According to r2SCAN, against HSE06's band edges, a nickel interstitial defect in Al2Si2O7 (C2/c) has a donor energy level below the bottom of the conduction band of 2.42 eV and a trap depth of the deepest defect level, relative to the nearest band edge of 2.42 eV.
At the r²SCAN level, Cs8Cd7In8WF48 (Cm) (remark: the magnetic order is undecided) shows a maximum local magnetic moment of 1.42 μB, a net magnetization of 0.03 T, an absolute value of the spin polarization at E_F of 2 % and a FM stabilisation energy against the most favourable competing order of 0.0 meV per magnetic atom.
According to RPBE, a (010) slab of Pr2Ru3Ge5 (Ibam) has a RPBE-calculated hydrogen adsorption energy ΔE_H* of -0.23 eV, a RPBE-calculated nitrogen adsorption energy ΔE_N* of 0.31 eV and a ΔE_H* − ΔE_N* (RPBE) of -0.539 eV.
At the r²SCAN level, Fe4Ni (R-3m) shows a density ρ of 8.04 g/cm3, an energy relative to the most stable decomposition products of 22 meV per atom, a crystal binding energy relative to isolated atoms of 4.70 eV/atom and a N(E_F) of 0.60 per eV per atom.
At the r²SCAN level, NiIr3Si2 (P21/m) shows an RMS Fermi velocity v_F,rms of 2.86 10⁵ m/s, a plasma frequency ω_p along a of 2.88 eV, an ω_p,b of 3.27 eV and a plasma frequency for light polarized along c of 2.77 eV.
At the r²SCAN level, Sr2ZnGe2O7 melilite shows a volume per atom of 14.8 A^3/atom. In the lab, it shows a volume of 14.84 Å³/atom (diffraction).
According to r²SCAN, Li4Fe3Ti3Nb2O16 (P1) has a volume per atom of 10.6 A^3/atom.
According to r2SCAN+rVV10, BiMg2FeO6 (R3) has a maximum local magnetic moment of 3.86 μB, a net magnetization of 0.00 T and a FM stabilisation energy against the most favourable competing order of -2 meV per magnetic atom.